compound, space group, system, lab value, method, remark, result
BaCaAuGa, R3m, -, -, M06-SX, -, calculated band gap 0.00 eV
Cd2SnO4, Pbam, -, -, PBEsol, -, lowest optical phonon at the zone centre (negative if imaginary) 73.86 cm⁻¹; mean lattice thermal conductivity at 300 K 6.137 W/(m K); mean lattice thermal conductivity at 300 K with a single isotope of each element 6.194 W/(m K)
antiperovskite Ba3SnO, #221, -, volume 32.34 Å³/atom (diffraction), r2SCAN, -, volume 32.7 Å³ per atom
BeHgS2, #8, -, -, r2SCAN, -, shortest distance from Hg to its first shell of neighbours 2.506 Å; longest distance from Hg to its first shell of neighbours 2.574 Å
VW2, #139, -, -, r2SCAN, -, resistivity from phonons at 300 K (in the basal plane) 4.612 μΩ cm; resistivity from phonons at 300 K (along c) 4.966 μΩ cm; electron-phonon coupling constant λ 0.226; electrons' mean free path at 300 K 19.88 nm
Rb2CsKAg4Se4, #12, -, -, SCAN+rVV10, -, calculated smallest direct gap 0.458 eV
ordered Ge0.75Si0.25, #166, -, -, r2SCAN, -, energy of formation 0.01 eV per atom
Lu2Al2GaN5, #166, "-3.6% strain along [1-100], no Poisson relaxation", -, PBEsol, without LO-TO splitting, top optical phonon 737 cm⁻¹
Rb2SeBr4I2, #12, -, -, r2SCAN, -, mean distance from the Se site to its 6 nearest neighbours 2.670 Å
InSbSe3, #36, +3% uniaxial deformation along [100], -, rVV10, -, "energy relative to the unstrained cell 4.195 meV/atom; uniaxial stress, positive in tension 1.559 GPa"
Sb2B3P4As, #160, -, -, LDA, -, density of states within about 0.2 eV of the Fermi level 0.286 states/eV per atom
Tl3Ga3S3Te2Se, #157, -, -, r2SCAN, doubtful: it includes the strain energy of another functional's geometry, energy of formation -0.32 eV per atom
YScGa2N4, #123, -, -, PBEsol, -, volume 11.5 Å³ per atom
CsBrF6, R-3m, -, -, HSE06, -, lattice constant a 5.899 Å; lattice constant c 16.12 Å; density 3.352 g/cm³; mean distance to the nearest neighbour 2.049 Å; shortest distance from Cs to its first shell of neighbours 3.364 Å; longest distance from Cs to its first shell of neighbours 3.364 Å
Pt2Au3, R-3m, +2% biaxial strain in the (0001) plane, -, PBEsol, -, "density of states within about 0.2 eV of the Fermi level 0.485 states/eV per atom; mean in-plane stress, positive in tension 4.853 GPa"
ScCo2Pb, #225, -, -, PBEsol, -, lowest optical phonon at the zone centre (negative if imaginary) 168.4 cm⁻¹
Al2Si, P4/nmm, -, -, vdW-DF3-opt1, -, density of states within about 0.2 eV of the Fermi level 0.406 states/eV per atom
GaAlBP3, #156, at a pressure of 16 GPa, -, r2SCAN, -, volume 15.4 Å³ per atom
NaAlBiH, #186, -, -, PBEsol, -, hole mass (harmonic mean over directions) 0.143 m_e; shear modulus (Hill average) 16.12 GPa; Young's modulus (Hill average) 39.93 GPa; elastic constant C11 65.37 GPa; elastic constant C12 22.31 GPa
SrZnInAl2, #44, -, -, PBEsol, -, resistivity at 300 K 12.1 μΩ cm
Lu2NO, #166, -, -, MACE-MPA-0 (machine-learned potential), -, bulk modulus 171 GPa
ordered In0.2Ga0.8Sb, #44, -, -, LC-ωPBE, -, calculated band gap 4.61 eV
RbN3, #166, -, -, PBEsol, -, static permittivity 4.6
SrCa2Cd, #99, -, -, r2SCAN, -, volume 38.3 Å³ per atom
Ra2ZnSO6, #225, -, -, LDA, -, energy of formation -2.00 eV per atom
ordered Mg0.75Cd0.25Te, #215, -, -, TM, -, volume 33.4 Å³ per atom
TaNb3W2Mo2, I4mm, -, -, r2SCAN, -, energy of formation -0.10 eV per atom
YLu3Co4C4, #121, -, -, BEEF-vdW, -, net moment 0.15 μB per atom
SrAuAs, #194, -, -, LDA, doubtful: it includes the strain energy of another functional's geometry, energy of formation -0.97 eV per atom
Ti2Ru3Sb2, R3m, -, -, PET-MAD-S 1.6 (machine-learned potential), -, lowest optical phonon at the zone centre (negative if imaginary) 112.4 cm⁻¹
NaSr2O6I, #225, -, -, LDA, -, volume 13.0 Å³ per atom
B4PSb3, #160, -, -, r2SCAN, -, energy of formation 0.23 eV per atom